Simulation summary

1. Nb2WMoS8 (space group Pmm2), +1% biaxial strain in the (010) plane: r²SCAN+rVV10 maximum first-shell Mo–neighbour separation r_max 2.444 angstrom, (010) out-of-plane strain -0.588 %
2. monoclinic ordered Sn₀.₇₅Ge₀.₂₅ (space group C2/m, monoclinic): PBEsol volume per atom 24.7 Å3/atom
3. rhombohedral Ga₂CO (space group R-3m, rhombohedral): MACE-MPA-0 (machine-learned potential) volume per atom 10.6 Å3/atom
4. monoclinic Si₅C₇ (space group Cm, monoclinic), -1% biaxial strain in the (010) plane: r²SCAN+D3(BJ) calculated bandgap energy 0.00 eV
5. cubic Rb₂LiGdCl₆ (space group Fm-3m, cubic): PBE+U net spin moment 0.70 μB/atom
6. 1T-HfSe₂ (space group P-3m1, trigonal): rev-vdW-DF2 calculated direct band gap 1.458 eV [lab value: smallest direct gap 2.02 eV (1T, reflectivity)]
7. orthorhombic Li₂WCr₃O₈ (space group Cmc2₁, orthorhombic): PBE+U net spin moment 0.14 μB/atom
8. 1T-TiSe₂, +0.8% biaxial strain in the (0001) plane: LDA density of states within about 0.2 eV of the Fermi energy 0.320 states/eV per atom, ⟨vF⟩ 3.785 10⁵ m/s, strain energy 1.147 meV per atom, mean biaxial stress (tension positive) 1.163 GPa
9. B2NSb (space group P-3m1): rev-vdW-DF2 density of states within about 0.2 eV of the Fermi energy 0.277 states/eV per atom, ⟨vF⟩ 10.00 10⁵ m/s
10. tetragonal ordered CdS₀.₅Se₀.₅ (space group P-4m2, tetragonal), -1.5% biaxial strain in the (110) plane: LDA strain energy 1.826 meV per atom, mean biaxial stress (tension positive) -0.761 GPa
11. TlIn2P3 (space group P3m1): PBEsol (remark: doubtful) GH 26.99 GPa, E_VRH 70.78 GPa, stiffness matrix element C11 103.9 GPa, stiffness matrix element C12 48.24 GPa, stiffness matrix element C13 35.45 GPa, stiffness matrix element C33 115.9 GPa
12. triclinic ordered Si₀.₅Ge₀.₅ (space group P1, triclinic), at 2.5 GPa: Tersoff (force field) (remark: doubtful: it relaxed to a cell whose proportions differ from the given one's by over 8%) volume per atom 18.8 Å3/atom